Calculated properties

Compound; Space group; Case; measured; Method; Remark; Result
Te3Se4; No. 12; pressurized to 3 GPa; -; r²SCAN+D3(BJ); -; density of states within about 0.2 eV of the Fermi level 0.158 states/eV per atom
UCdO4; Cmmm; -; -; DFT-r2SCAN; -; calculated band gap 2.20 eV
Lu2PN2; No. 139; -; -; DFT-HSE06; -; calculated band gap 0.00 eV
IrNiSi; P4/nmm; -; -; DFT-r2SCAN; -; calculated band gap 0.00 eV
ordered Mg0.2Cd0.4Hg0.4Se; No. 20; -; -; DFT-PBEsol; doubtful: it relaxed to a cell whose proportions differ from the given one's by over 8%; energy relative to the I-4m2 order 2.309 meV/atom
Na2BrI; -; sheet, on the lattice of Ag2BrI; -; HSEsol; doubtful; ionization energy 6.71 eV
C2N2Se3; No. 62; -; a = 10.054, b = 13.332, c = 4.454 Å (125 K, diffraction, on the paper's own axes); r²SCAN+D3(BJ); -; "density 3.252 g/cm³; mean distance to the nearest neighbour 1.524 Å; lattice constant a 9.973 Å; lattice constant b 13.39 Å; lattice constant c 4.418 Å; mean distance from the Se site to its first shell of neighbours 2.093 Å"
Ta3W3Ti2; No. 71; pressurized to 16 GPa; -; DFT-HSE06; -; calculated band gap 0.00 eV
Co2Pd2Cu3; No. 44; -1% axial strain in the [100] direction; -; DFT-r2SCAN; -; calculated band gap 0.00 eV
Pt2Ni2AgRu3; No. 38; -; -; DFT-r2SCAN; doubtful: the average over energy may be far from the value at the Fermi level itself, and can even change the other way; density of states within about 0.4 eV of the Fermi level 1.336 states/eV per atom
FeCo4Ni2; No. 160; -; -; DFT-PBEsol; -; "density of states within about 0.2 eV of the Fermi level 1.123 states/eV per atom; spin polarisation near the Fermi level -59.87 %; largest spin moment on one atom 2.191 μB"
Rh4CuAl3; No. 47; pressurized to 4.5 GPa; -; DFT-PBEsol; -; calculated band gap 0.00 eV
CoPt2Cu; No. 123; -; -; WC; doubtful; "magnetocrystalline anisotropy (positive for an easy axis) 0.072 meV/atom; magnetocrystalline anisotropy per volume (positive for an easy axis) 0.865 MJ/m³"
ordered InP0.5As0.5; No. 6; +0.5% isotropic strain within the (100) plane; -; PET-OMAD-S (machine-learned potential); -; "energy relative to the unstrained cell 0.461 meV/atom; mean in-plane stress, positive in tension 0.541 GPa"
Ni7Sn3; No. 12; -; -; PBEsol+DMFT; -; "largest lasting moment of a d shell in the paramagnet 0.086 μB; largest instantaneous moment of a d shell 0.983 μB; mass enhancement of the quasiparticles 1.420"
Pd7Ni; No. 225; antiferromagnetic order between adjacent (111) planes; -; DFT-PBEsol; -; volume 14.1 Å³/atom
BaPdAuGa; No. 160; -; -; SevenNet-0 (machine-learned potential); without LO-TO splitting; highest zone-center phonon frequency 148 cm-1
Zr2NbSe2Te4; P3m1; -; -; HSE06+D3(BJ); -; calculated band gap 0.00 eV
Se2Te; No. 5; -; -; r²SCAN+D3(BJ); -; "hole mass (harmonic mean over directions) 0.305 m_e; shear modulus (Hill average) 12.97 GPa; Young's modulus (Hill average) 32.15 GPa; Poisson's ratio (Hill average) 0.240"
BaPtSi3; No. 107; -1.5% isotropic strain within the (001) plane; -; rMS-RPBEl; -; volume 19.2 Å³/atom
C22H12S4; P-1; at 2 GPa; -; HSE06+D3; -; calculated smallest direct gap 2.278 eV
IrPbTe4; No. 10; -; -; rVV10; without LO-TO splitting; highest zone-center phonon frequency 150 cm-1
Nb2CSe2; No. 166; fixed Nb2CS2 cell; -; vdW-DF-cx; -; density of states within about 0.2 eV of the Fermi level 0.242 states/eV per atom
Ba2CuPd3Zn4; No. 21; -; -; PET-OMAD-S (machine-learned potential); -; volume 20.1 Å³/atom